We ran PBE+D3(BJ) on Ga3InSSe3 (P3m1, trigonal) (+1.5% uniaxial deformation along [0001]) and found that its mean atomic volume is 25.3 Å^3/atom.
When Al2BaO6Zr (R32, rhombohedral) is calculated with SevenNet-l3i5 (machine-learned potential), the mean atomic volume is 11.1 Å^3/atom.
When GeHfN2 (C2/m, monoclinic) is calculated with r2SCAN, the mean atomic volume is 13.3 Å^3/atom.
When C2SiZr (P3m1, trigonal) is calculated with rev-vdW-DF2, the mean atomic volume is 13.4 Å^3/atom.
We ran PET-OMAD-S (machine-learned potential) on C5SiSn6 (Cm, monoclinic) and found that its mean atomic volume is 18.1 Å^3/atom.
When Mo2SeTe3 (P3m1, trigonal) is calculated with rev-vdW-DF2, the mean atomic volume is 24.0 Å^3/atom.
We ran PBE on Be2Mg2Se3Te (R3m, rhombohedral) and found that its mean atomic volume is 24.1 Å^3/atom.
We ran PET-OMAD-S (machine-learned potential) on CaClF (P6_3/mmc, hexagonal) (+0.75% uniaxial deformation along [1-100]) and found that its mean atomic volume is 17.7 Å^3/atom. Measurements on unstrained CaClF (P4/nmm) find a volume of 17.23 Å³/atom (diffraction).